Simulation summary

| crystal | space group | system | method | remark | result | expt. |
|---|---|---|---|---|---|---|
| Mg3Al | Pm-3m | - | r2SCAN | - | E_form 0.02 eV per atom | - |
| Zn5S4Te | P3m1 | uniaxial strain ∥ [1-100]: -3% | HSE06 | - | theoretical energy gap 0.87 eV | - |
| GeBi2Te4 | R-3m | - | HSE06 | - | theoretical energy gap 1.02 eV | band gap = 0.19 eV (trigonal) |
| InAl3P3Sb | P3m1 | lattice fixed to that of GaAl3P3Sb | HSE06 | - | lowest zone-centre optic mode frequency (negative when imaginary) 46.18 1/cm | - |
| B11 TiCu | - | +3% (110) biaxial strain, out-of-plane dimension fixed | SevenNet-l3i5 (machine-learned potential) | without LO-TO splitting | highest Γ-point phonon frequency 262 1/cm | - |
| Se | C2221 | - | HSE06+D3 | - | a-axis lattice constant 5.598 Å; unit-cell parameter b 8.881 Å; c 5.066 Å; volumetric mass density 4.166 g cm⁻³; mean distance to the closest neighbouring atom 2.273 Å; average distance between each Se atom and its closest neighbour 2.273 Å | Se (trigonal, P3121): density = 4.819 g/cm³ (298 K) |
| Co2AlGe2 | P-3m1 | biaxially strained by -1% in the (0001) plane | HSEsol+SOC | - | theoretical energy gap 0.00 eV | - |
| RbKLi2S2 | P4mm | - | DD-r2SCANH | - | theoretical smallest valence-to-conduction band gap at the same k-point 5.096 eV | - |
| SiGe | Pmma | - | HSE06 | - | theoretical smallest valence-to-conduction band gap at the same k-point 1.192 eV | - |
| B4As3P | P-43m | - | PET-OMat-S (machine-learned potential) | - | shear modulus (VRH average) 126.2 GPa; VRH Young's modulus 288.0 GPa; frequency of the highest optical mode at Γ in the computed cell 742.4 1/cm; ΔH_mix relative to BP (F-43m) and BAs (F-43m) 12.98 meV atom⁻¹; VRH Poisson's ratio 0.141; empirical Vickers hardness estimate 19.06 GPa | - |
| CsRb3TeHI | Imm2 | - | HSE06 | - | theoretical energy gap 2.82 eV | - |
| MgCu2GeTe3Se | Cm | - | PBEsol | - | transverse wave speed cT in a polycrystalline solid 1.940 km s⁻¹; ΘD (elastic) 217.7 K | - |
| Mg3Cu2Sn | P4/mmm | - | HSE06 | without LO-TO splitting | highest Γ-point phonon frequency 249 1/cm | - |
| RuPSe | P21/c | - | PET-MAD-S 1.6 (machine-learned potential) | without LO-TO splitting | highest Γ-point phonon frequency 374 1/cm | - |
| Y3Cd2Ag | P4/mmm | - | r2SCAN | - | E_form -0.39 eV per atom | - |
| TiAs | P-6m2 | - | PBEsol | - | cell volume per atom 17.0 Å^3/atom | - |
| Sc2PBi | P63/mmc | under 2 GPa | r2SCAN | - | a-axis lattice constant 3.884 Å; c 13.53 Å; volumetric mass density 6.200 g cm⁻³; mean distance to the closest neighbouring atom 2.735 Å; shortest Bi–neighbor distance in the first coordination shell 2.980 Å; maximum first-shell bond length around bismuth 2.980 Å | - |
| RhCu2 | Fd-3m | - | r2SCAN | - | volumetric mass density 10.37 g cm⁻³; mean distance to the closest neighbouring atom 2.488 Å; a-axis lattice constant 6.654 Å; mean distance between the rhodium site and the 16 closest atoms 2.789 Å | - |
| Ta2O5 | Pmmn | uniaxial strain ∥ [001]: -2% | r2SCAN | - | cell volume per atom 13.6 Å^3/atom | unstrained Ta2O5 (Pmmm): volume = 12.73 Å³/atom (diffraction) |
| CsRbOsO4 | I-4 | - | r2SCAN+D3(BJ)-ATM | - | orientationally averaged electronic relative permittivity εr,∞ 2.377; n_avg (long-wavelength limit, mean over directions) 1.542 | - |
| Mo2TiTe6 | C2/m | - | LDA | doubtful: it includes the strain energy of another functional's geometry | E_form -0.34 eV per atom | - |
| Ba2MgO2Cl2 | C2/m | - | r2SCAN+D3(BJ)-ATM | without LO-TO splitting | highest Γ-point phonon frequency 672 1/cm | - |
| KMg4Sb3 | R-3m | - | DD-r2SCANH | - | theoretical smallest valence-to-conduction band gap at the same k-point 1.785 eV | - |
| Ru2CoAl4 | R-3m | - | rev-vdW-DF2 | - | theoretical energy gap 0.00 eV | - |
| MoPd3 | I4/mmm | - | PBEsol | - | c13 190.2 GPa; c33 344.6 GPa; c44 140.0 GPa; VRH Poisson's ratio 0.311; isotropic aggregate VP 5.687 km s⁻¹; transverse wave speed cT in a polycrystalline solid 2.977 km s⁻¹ | - |
| Al4PAs3 | R3m | - | r2SCAN | - | mh* (harmonic average over directions) 0.304 m_0 | - |
| GaAl2As3 | I-4m2 | under 2 GPa | PBEsol | - | lowest zone-centre optic mode frequency (negative when imaginary) 74.46 1/cm; direction-averaged lattice contribution to the thermal conductivity at 300 K 36.47 W m⁻¹ K⁻¹; κL (⊥ c, 300 K) 40.14 W m⁻¹ K⁻¹; isotopically pure lattice thermal conductivity κ_pure at 300 K, averaged over x, y and z 36.78 W m⁻¹ K⁻¹ | - |
| Sn4SeTe3 | R-3m | - | PBEsol | - | a-axis lattice constant 4.390 Å; c 42.87 Å; volumetric mass density 6.521 g cm⁻³; mean distance to the closest neighbouring atom 3.084 Å | - |
| BaSrTe2 | P4/mmm | - | r2SCAN | - | a-axis lattice constant 4.880 Å; c 6.900 Å; volumetric mass density 4.851 g cm⁻³; mean distance to the closest neighbouring atom 3.450 Å; shortest Sr–neighbor distance in the first coordination shell 3.450 Å; maximum first-shell bond length around strontium 3.451 Å | - |
| ZnAsP | I212121 | - | HISS+SOC | - | theoretical smallest valence-to-conduction band gap at the same k-point 2.559 eV | - |
| RhSn2 | I4/mcm | biaxially strained by +1% in the (001) plane | HSE06 | - | cell volume per atom 19.7 Å^3/atom | unstrained RhSn2 (I4/mcm): volume = 19.25 Å³/atom (diffraction) |
| RbNaTeCl6 | P312 | - | PBEsol | - | lowest zone-centre optic mode frequency (negative when imaginary) 17.51 1/cm; orientationally averaged electronic relative permittivity εr,∞ 2.901; n_avg (long-wavelength limit, mean over directions) 1.703; optical anisotropy Δn (ne − no) -0.065 | - |